BaNa2SiS3Se (P1)
functional: DFT (PBEsol)
remark: doubtful: it relaxed to a cell whose proportions differ from the given one's by over 8%
E_f: -1.30 eV/atom

bismuthinite (Bi2S3) (Pnma), +3% biaxial strain in the (100) plane
functional: r²SCAN+D3(BJ)
cell length a: 11.06 Å
unit-cell edge length b: 4.101 Å
length of lattice vector c: 11.40 Å
density: 6.604 g/cm³
mean nearest-neighbour distance: 2.642 Å
minimum first-shell coordination distance d_min of S: 2.582 Å
experiment: Bi2S3 (Pnma): a = 11.345, b = 3.994, c = 11.193 Å (diffraction, on the paper's own axes); unstrained Bi2S3 (bismuthinite, Pnma): density 6.78 g/cm³

P (Pm-3m)
functional: vdW-DF3-opt2
volume per atom: 14.7 Å³/atom
experiment: P (Cmce): volume 19.03 Å³/atom (293 K, diffraction)

CdZnO2 (I41/amd)
functional: DFT (r2SCAN)
volume per atom: 11.6 Å³/atom